Compound	Space group	System	Theory	Remark	Mean atomic volume [Å³/atom]	lab value
LuInGa2O6	P-3m1	-2% biaxial strain in the (0001) plane	PBE+D3	-	11.9	-
ruthenium niobium oxide RuNbO₄	Cmmm, #65	-	GGA-PBE	-	11.5	-
ordered In₀.₂Ga₀.₈P	Imm2, #44	uniaxially strained by +1.5% along [100]	SevenNet-0 (machine-learned potential)	-	22.0	-
silver lithium bismuth antimonide Ag₂Li₄BiSb	P4/nmm, #129	uniaxially strained by +0.5% along [100]	LDA	-	16.9	-
tantalum oxide Ta₂O₅	Pbam, #55	-	r²SCAN	-	17.3	Ta2O5 (Pmmm): volume = 12.73 Å³/atom (diffraction)
In₆GeS	P-6m2, #187	P = 1 GPa	LDA	-	28.0	-
iron gallium telluride FeGa₂Te₄	P-42m, #111	+3% isotropic strain within the (001) plane	GGA-PBEsol	not the ground state	29.9	-
intermetallic BiAuPdSn	P3m1, #156	-	GGA-PBE	-	23.6	-
HfMoCN	P3m1	-	GGA-PBE	-	11.0	-
spinel Hf₃N₄	-	-	WC	-	13.1	Hf3N4 (I-43d): volume = 10.75 Å³/atom (diffraction)
InVP₂Br₂	P-6m2, #187	-	LDA	-	21.8	-
CSi3O8	Fmm2	-	GGA-PBEsol	-	15.6	-
Ag	Fm-3m	-	GGA-PBE	-	17.8	volume = 16.87 Å³/atom (diffraction)
MgZnGe₂O₆	R3, #146	-	LDA	-	9.7	-
HfN	P63/mmc	-	GGA-PBEsol	-	11.9	HfN (Fm-3m): volume = 11.53 Å³/atom (diffraction)
WSeS	Cm, #8	+1% isotropic strain within the (001) plane	GFN1-xTB (tight binding)	-	18.1	-
intermetallic BaBi₂Pb	P4/mmm, #123	-	PET-OMat-S (machine-learned potential)	-	34.6	-
ordered AlP₀.₅As₀.₅	R3m, #160	+0.75% isotropic strain within the (11-20) plane	GGA-PBE	-	22.4	-
hafnium nickel arsenide HfNiAs	Pnma, #62	-	GGA-PBE	-	15.2	-
ordered Sn₀.₇₅Si₀.₂₅C	P-43m, #215	-0.75% isotropic strain within the (001) plane	GGA-PBEsol	-	14.2	-
lead mercury selenide Pb₄HgSe₅	I4/mmm, #139	-	PET-OMat-S (machine-learned potential)	-	29.0	-
TaNb₃As₂P₂	Pmm2, #25	-	r²SCAN	-	16.7	-
ordered Sn₀.₁₂₅Si₀.₈₇₅C	Pm, #6	-0.75% isotropic strain within the (001) plane	GGA-PBE	-	11.0	-
TiMoAl	F-43m	-	MACE-MPA-0 (machine-learned potential)	-	18.7	-